Calculated properties

Cu2HgSn2O4 (Pm, no. 6) by r2SCAN+rVV10 → volume 13 Å³ per atom
BaIr5B3 (P1, no. 1) by r2SCAN → volume 16 Å³ per atom
ZrTi2O5 (C2/m, no. 12) by r2SCAN+U → volume 12 Å³ per atom
Ni2SbP (P2_12_12_1, no. 19) by r2SCAN+rVV10 → volume 15 Å³ per atom
YCoGaTe5 (P-1) by r2SCAN+rVV10 → volume 30 Å³ per atom
Mn2V2O7 (Fdd2, no. 43) by r2SCAN+U → volume 13 Å³ per atom; vs expt.: Mn2V2O7 (C2/m): volume 12.85 Å³/atom (diffraction)
Au3HSe2O8 (P-1) by r2SCAN → volume 16 Å³ per atom
Cr2Si (Immm, no. 71) by r2SCAN → volume 13 Å³ per atom
Li4Mn3Ga2Te9 (C2, no. 5) by r2SCAN → volume 30 Å³ per atom
Zn3PtO5 (P-1, no. 2) by r2SCAN → volume 13 Å³ per atom
SrCo5P3 (Cmcm, no. 63) by r2SCAN → volume 13 Å³ per atom
Ba3MgTe4 (P2/m, no. 10) by r2SCAN → volume 42 Å³ per atom